DFT results

orthorhombic Cs2S3 (dicesium trisulfide) (Cmc21), (010)-plane biaxial strain: +2%; GGA-PBEsol; longest S bond length in the first coordination shell 2.090 angstrom; perpendicular strain ε⊥ along the (010) normal -2.161 %
cubic Ba4Se3S (Pm-3m); GW (G₀W₀@PBE); calculated lowest direct band-gap energy E_dir 3.180 eV
trigonal SnSi5C6 (P3m1), (10-10)-plane biaxial strain: -2.4%; GGA-PBEsol; volume 10.8 Å³ per atom
monoclinic Mg2CdO3 (C2/m), (100)-plane biaxial strain: -0.75%; DFT-LDA (remark: doubtful); directional harmonic mean hole mass ⟨1/mh*⟩⁻¹ 1.221 m0
BaSrRu2O6 (P4/mmm), +2% uniaxial strain along [110]; SevenNet-0 (machine-learned potential); volume 13.1 Å³ per atom
rhombohedral YInAl2O6 (R32); rSCAN; calculated band-gap energy 2.96 eV
CaCl2-type CaBr2 (Pnnm), +2.4% biaxial strain in the (100) plane; MACE-MPA-0 (machine-learned potential); volume 35.2 Å³ per atom; vs experiment: unstrained CaBr2 (Pnnm): volume = 32.74 Å³/atom (diffraction)
rhombohedral PbHgS2 (R3m), P = 3 GPa; PET-MAD-S 1.6+D3(BJ) (machine-learned potential); volume 22.6 Å³ per atom
NaZnSb (P4/nmm); GGA-PBE; volume 25.1 Å³ per atom; vs experiment: volume = 24.61 Å³/atom (diffraction)
hexagonal Zr2SiO3 (P-6m2); r²SCAN; DOS within ~0.2 eV of EF 0.494 states/eV per atom
tetragonal HfO2 (hafnia) (P42/nmc); r2SCAN+rVV10; calculated lowest direct band-gap energy E_dir 5.346 eV; vs experiment: HfO2 (phase not stated): smallest direct gap = 5.9 eV
α-manganese(II) sulfate, uniaxially strained by +0.8% along [010]; GGA-PBE; longest S bond length in the first coordination shell 1.513 angstrom; mean transverse strain ε_trans -0.193 %
monoclinic Hf3TeSSe4 (Cm); r²SCAN; calculated band-gap energy 0.44 eV
rhombohedral Li2BiNbO6 (R3), (10-10)-plane biaxial strain: +2%; GGA-PBE (remark: doubtful); directional harmonic mean hole mass ⟨1/mh*⟩⁻¹ 3.344 m0
η2-AlCu, (001)-plane biaxial strain: +2%; GGA-PBEsol; volume 14.0 Å³ per atom; vs experiment: unstrained AlCu (C2/m): volume = 14.03 Å³/atom (diffraction)
orthorhombic PtNiSi2 (Pmn21), uniaxially strained by -1% along [010]; AM05; DOS within ~0.2 eV of EF 0.266 states/eV per atom